Compound  Space group  System  Functional  Remark  Result  measured
Y4OS3  Cmmm, No. 65  -  DFT-PBEsol  doubtful: the average over energy may be far from the value at the Fermi level itself, and can even change the other way  DOS within ~0.2 eV of EF 0.372 states/eV per atom  -
Y2ZrScP2  Immm  +1.6% biaxial strain in the (001) plane, other dimensions held  DFT-PBEsol  -  DOS within ~0.2 eV of EF 1.120 states/eV per atom; strain energy 7.134 meV atom⁻¹; half-trace of the in-plane stress tensor (compression negative) 3.341 GPa  -
CaYCuZn  F-43m, No. 216  -  HSEsol  -  DOS within ~0.2 eV of EF 0.517 states/eV per atom; average Fermi velocity 5.749 10⁵ m/s; Voigt–Reuss–Hill shear modulus 28.77 GPa; Young's modulus (Voigt–Reuss–Hill average) 73.15 GPa; c11 83.91 GPa; c12 38.03 GPa  -
Mn3Ge  Fm-3m, No. 225  -  DFT-r2SCAN  -  DOS within ~0.2 eV of EF 0.821 states/eV per atom; average Fermi velocity 3.569 10⁵ m/s; spin polarization near the Fermi level -43.97 %; largest local magnetic moment (spin contribution) 3.659 Bohr magnetons  Mn3Ge (P63/mmc): ordered moment = 2.5 μB (for Mn, roughly, at 100 K, by neutron diffraction, on a powder)
GdNi2B2C  I4/mmm, No. 139  -  DFT-HSE06  -  DOS within ~0.2 eV of EF 0.188 states/eV per atom; spin polarization near the Fermi level 21.47 %; largest local magnetic moment (spin contribution) 7.032 Bohr magnetons  -
NaPtAgGe2  I-4m2, No. 119  -  PBEsol+U  -  DOS within ~0.2 eV of EF 0.398 states/eV per atom  -
TiTaMg2  P4/mmm, No. 123  constrained to the TiTaIn2 lattice  r2SCAN+rVV10  -  DOS within ~0.2 eV of EF 0.710 states/eV per atom; average Fermi velocity 3.729 10⁵ m/s; spin polarization near the Fermi level 0.83 %; largest local magnetic moment (spin contribution) 1.048 Bohr magnetons  -
CoPt5  P-62m  -  DFT-PBEsol  -  DOS within ~0.2 eV of EF 1.418 states/eV per atom; spin polarization near the Fermi level -39.21 %; Voigt–Reuss–Hill shear modulus 73.68 GPa; Young's modulus (Voigt–Reuss–Hill average) 202.6 GPa; c11 403.1 GPa; c12 200.0 GPa  -
Ta2NbAsB2  Amm2, No. 38  constrained to the Ta2NbAsP2 lattice  TM  -  DOS within ~0.2 eV of EF 0.788 states/eV per atom  -
Ru6GeSi2  P-62m, No. 189  constrained to the Pd6GeSi2 lattice  optB86b-vdW+SOC  -  DOS within ~0.2 eV of EF 1.281 states/eV per atom; largest local magnetic moment (spin contribution) 0.336 Bohr magnetons; max. abs. orbital moment on a single atom 0.017 Bohr magnetons  -
WPd2Ag  P4/mmm  +1.5% biaxial strain in the (001) plane, other dimensions held  DFT-r2SCAN  -  DOS within ~0.2 eV of EF 0.457 states/eV per atom; average Fermi velocity 5.681 10⁵ m/s; strain energy 9.132 meV atom⁻¹; half-trace of the in-plane stress tensor (compression negative) 6.121 GPa  -
W2Pt3  I4/mmm, No. 139  -  OFR2  -  DOS within ~0.2 eV of EF 0.759 states/eV per atom  -
Ti5Si  R32, No. 155  -  WC  -  DOS within ~0.2 eV of EF 0.950 states/eV per atom  -
Ta3CN2  Cm, No. 8  -  TPSS  -  DOS within ~0.2 eV of EF 0.464 states/eV per atom  -
TaNi6In  P-6m2, No. 187  -  HISS  -  DOS within ~0.2 eV of EF 0.296 states/eV per atom  -
Nb3VP4  P3m1, No. 156  -  DFT-PBEsol  -  DOS within ~0.2 eV of EF 0.606 states/eV per atom; Voigt–Reuss–Hill shear modulus 95.56 GPa; Young's modulus (Voigt–Reuss–Hill average) 244.7 GPa; c11 267.8 GPa; c12 111.3 GPa; c13 161.6 GPa  -
HfCuSn  F-43m, No. 216  -  vdW-DF3-opt1  -  DOS within ~0.2 eV of EF 0.501 states/eV per atom; average Fermi velocity 5.618 10⁵ m/s  -
ScGeS  P4/nmm, No. 129  constrained to the YGeS lattice  HISS  -  DOS within ~0.2 eV of EF 0.261 states/eV per atom  -
YRu2P2  I4/mmm, No. 139  [100], [001] shear strain component = +2.25%  r2SCAN-L  -  DOS within ~0.2 eV of EF 0.381 states/eV per atom  -
Mo5W  P4/mmm, No. 123  -  DFT-PBEsol  doubtful  DOS within ~0.2 eV of EF 0.557 states/eV per atom  -
Ti2C  P42/mnm, No. 136  constrained to the Zr2C lattice  DFT-r2SCAN  -  DOS within ~0.2 eV of EF 0.848 states/eV per atom; Drude plasma energy ħω_p averaged over directions 3.207 eV; ωp (basal plane) 2.872 eV; ħω_p,c 3.790 eV; orientation-averaged ρλ product 13.73 10⁻¹⁶ Ω m²; ρ0λ within the basal plane 17.02 10⁻¹⁶ Ω m²  -
BaZnAuGa2  Imm2, No. 44  constrained to the BaMgAuGa2 lattice  DFT-r2SCAN  -  DOS within ~0.2 eV of EF 0.447 states/eV per atom; Drude plasma energy ħω_p averaged over directions 4.676 eV; orientation-averaged ρλ product 16.02 10⁻¹⁶ Ω m²  -
Zr5Mo  C2/m, No. 12  -1.2% (001) biaxial strain  DFT-PBEsol  -  DOS within ~0.2 eV of EF 1.283 states/eV per atom; strain energy 3.247 meV atom⁻¹; half-trace of the in-plane stress tensor (compression negative) -2.055 GPa  -
HfRhPt  Imm2, No. 44  -  MS-PBEl  -  DOS within ~0.2 eV of EF 0.869 states/eV per atom; average Fermi velocity 3.067 10⁵ m/s  -